First-principles data

barium antimonate (BaSb2O6) (P-31m) by DFT-r2SCAN → shear modulus μ 44 GPa, E-modulus 114 GPa
Heusler Co2TiSn (Fm-3m) by DFT-r2SCAN → heat of formation -0.37 eV atom⁻¹; vs experimental value: formation enthalpy -154 kJ/mol (powder, 298 K, high-temperature direct synthesis calorimetry)
UIrSi (Pnma) by DFT-PBE → volume 17.0 Å^3/atom
Ti3ZnAl6 (Cmmm) by DFT-r2SCAN → heat of formation -0.45 eV atom⁻¹
Gd4KN3O2 (R-3m) by DFT-HSE06 → crystallographic density D_x 7.73 g cm⁻³
Hg2TeS (P3221) by HSE06 under pressure (with r2SCAN+rVV10's cells and pressures) → dE_g/d(ln V) (HSE06) 4.68 eV, dE_g/d ln V of the lowest direct gap (HSE06) 4.68 eV
MgMnS2 (Imm2) by r2SCAN+rVV10 → maximum altermagnetic spin splitting 0.84 eV, mean altermagnetic band splitting 0.135 eV, energy gain of the most stable altermagnetic configuration over the lowest non-altermagnetic one 17.5 meV per magnetic atom
AlCoY (Cmcm), spin-paired calculation by DFT-r2SCAN → crystallographic density D_x 5.63 g cm⁻³, atomization energy per atom 4.43 eV atom⁻¹, total density of states (TDOS) at E_F 0.863 per eV per atom
Sn7Zn3 (P-1) by DFT-r2SCAN → volume 28.8 Å^3/atom
CPt3Zr5 (P63/mcm) by DFT-r2SCAN → calculated bandgap energy 0.00 eV
Br2CNP (P21) by r2SCAN+D4 → magnetic moment per atom 0.00 μB per atom
In2GeP2 (R3m) by DFT-r2SCAN → magnetic moment per atom 0.00 μB per atom
cubic Na3Sb (Fm-3m) by derived from diffusion Monte Carlo on cohesion (with LDA's fixed nodes, against r2SCAN+rVV10) → decrease in cohesive energy E_coh with diffusion Monte Carlo (DMC) 0.06 eV atom⁻¹
GeNa2O6Te (R3) by DFT-HSE06 → calculated smallest valence-to-conduction band separation at the same k-point 5.15 eV
Sr2CoRuO6 (C2/m) by DFT-r2SCAN → crystallographic density D_x 5.84 g cm⁻³, formation energy with respect to competing phases 3 meV atom⁻¹, atomization energy per atom 5.25 eV atom⁻¹
Mg4P2Te (R-3m) by DFT-HSE06 → volume 21.2 Å^3/atom